Calculations on BeS2Zn (P-4m2) (-3.6% uniaxial strain along [100]) with PET-OMAD-S (machine-learned potential) yield a V/N of 16.3 Å³/atom. Calculations on zinc blende ZnSe (-0.8% uniaxial strain along [001]) with GGA-PBEsol yield a V/N of 22.3 Å³/atom. When unstrained ZnSe (F-43m) is measured, the volume is 22.76 Å³/atom (diffraction). Calculations on α-tungsten monoboride with PET-OMAD-S (machine-learned potential) yield a V/N of 10.3 Å³/atom. In experiments on it, the volume is 10.27 Å³/atom (diffraction). Calculations on As2O6Pb (P-31m) with GGA-PBEsol yield a V/N of 12.8 Å³/atom. Calculations on hexagonal close-packed elemental thallium (at 2 GPa) with GGA-PBEsol yield a V/N of 27.2 Å³/atom. Experiment gives Tl (P63/mmc) at ambient pressure a volume of 28.04 Å³/atom (5 K, diffraction). With GGA-PBEsol, we obtain for cubic aluminum monophosphide (+2% uniaxial strain along [111]) a V/N of 20.7 Å³/atom. Calculations on Si3Sn (P-4m2) with r²SCAN yield a V/N of 23.4 Å³/atom. With GGA-PBE, we obtain for TiMoAl2 (I4/mmm) a V/N of 15.6 Å³/atom. Calculations on YNi2B2C (I4/mmm) with GGA-PBE yield a V/N of 10.9 Å³/atom. With PET-OMAD-S (machine-learned potential), we obtain for ScAlN2 (R-3m) a V/N of 9.7 Å³/atom. With LDA, we obtain for Nb (Im-3m) (+1.5% biaxial strain in the (001) plane) a V/N of 17.5 Å³/atom. When unstrained Nb (Im-3m) is measured, the volume is 18.07 Å³/atom (diffraction). Calculations on antifluorite dilithium sulfide with GGA-PBEsol yield a V/N of 15.1 Å³/atom. Experiment gives it a volume of 15.62 Å³/atom (diffraction).